Calculated properties

Within r2SCAN, GdRh₂S [No. 63] is found to have a shear modulus μ of 39 GPa and an E-modulus of 103 GPa.

Within r2SCAN, Ta2Ni9Zn [P-3m1] is found to have a V/N of 11.7 A^3/atom.

ScMn₆Fe₂Ge₄ [No. 65] was studied in r2SCAN, where its calculated density equals 6.54 g/cc and its atomisation energy per atom equals 3.80 eV per atom.

iron sesquioxide [No. 36] was studied in PBE+U, where its total magnetic moment per atom equals 0.00 μB per atom. In experiments on Fe2O3 (γ, spinel, Fd-3m), the saturation moment per atom is 0.46 μB.

Within GW (G0W0 from r2SCAN), K3VO4 [P-1] (start: r²SCAN) is found to have a calculated bandgap energy of 6.78 eV.

Within r2SCAN, Ba₃LaCu₃NiO₈ [No. 15] is found to have a V/N of 15.0 A^3/atom.

Ce2Rh3PtSi4 [Ibam] was studied in r2SCAN, where its total magnetic moment per atom equals 0.01 μB per atom.

Within r2SCAN, lithium tetrathioantimonate [No. 161] is found to have a calculated minimum vertical gap between the valence and conduction bands of 2.02 eV.

Within r2SCAN+rVV10, Na₂Pb₂S₃ [No. 166] (remark: the magnetic order is undecided) is found to have a total magnetic moment per atom of 0.06 μB per atom.

Within r2SCAN+rVV10, Cu13Ti5Se16 [I-4] is found to have a ΔH_f of -0.66 eV per atom.

Within r2SCAN, Sr₂ScSbO₆ [No. 148] is found to have a V/N of 13.0 A^3/atom.

BiO2 [C2/c] was studied in r2SCAN+D4, where its total magnetic moment per atom equals 0.00 μB per atom.

Within HSE06, LuBiSe₃ [No. 12] is found to have a calculated bandgap energy of 1.71 eV.

Within HSE06, Tl₂MgZnF₆ [No. 123] is found to have a calculated minimum vertical gap between the valence and conduction bands of 5.06 eV.

Within r2SCAN, LiBa₂CuF₆ [No. 225] is found to have a total magnetic moment per atom of 0.00 μB per atom.

Within r2SCAN+rVV10, Ba₄Ca₅P₆ [No. 157] is found to have a V/N of 31.6 A^3/atom.

Within PBE, Re2O5F [P4/mmm] is found to have a ΔH_f of -1.75 eV per atom.

Mn₆Ru₂Zn [No. 139] was studied in r2SCAN, where its V/N equals 13.9 A^3/atom.

Ni₃Sb [No. 139] (non-spin-polarized) was studied in r2SCAN, where its ΔH_f equals -0.09 eV per atom. As measured, Ni3Sb (δ, Pmmn) has a formation enthalpy of -75.3 kJ/mol.

Hg₃CrO₆ [No. 2] (non-spin-polarized) was studied in r2SCAN+rVV10, where its shear modulus μ equals 17.5 GPa and its E-modulus equals 47.4 GPa.

Within r2SCAN+rVV10, Na₂PtS₂ [No. 36] is found to have a V/N of 19.6 A^3/atom.

Within PBE, CsBaI₃ [No. 62] is found to have a V/N of 56.8 A^3/atom.

Within PBE, ZrO2 [P63/mmc] is found to have a V/N of 27.8 A^3/atom. In experiments on ZrO2 (P21/c), the volume is 11.74 Å³/atom (diffraction).

Within r2SCAN, Nb4BeB3 [Pmm2] is found to have a ΔH_f of -0.72 eV per atom.